Calculated properties

Q: What does DFT-PBEsol give for delafossite copper indium oxide (space group No. 166)?
A: The average volume per atom is 13.5 Å^3/atom.
Measurements on it find a volume of 13.60 Å³/atom (diffraction).

Task: estimate the DFT-PBEsol result for AuBe (space group No. 221).
Answer: calculated energy band gap 0.00 eV
In experiments on AuBe (P213), the band gap is 0 eV (a metal, no gap).

Task: estimate the DFT (LDA) result for Sc2GaN3 (space group I4/mmm).
Answer: calculated energy band gap 0.31 eV

Task: estimate the DFT-r2SCAN result for zinc-blende indium phosphide (space group No. 216).
Answer: calculated energy band gap 1.02 eV
Experimentally, it has a band gap of 1.34 eV (zincblende, 300 K, direct).